Computed values

hexagonal diamond Si (P63/mmc), +0.75% shear strain between [1-100] and [11-20]; WC (remark: without LO-TO splitting); highest-frequency Γ mode without LO–TO splitting 512 cm^-1; vs measured: unstrained Si (4-layer polytype, P63/mmc): highest zone-centre phonon 516 cm⁻¹ (powder, Raman at room temperature)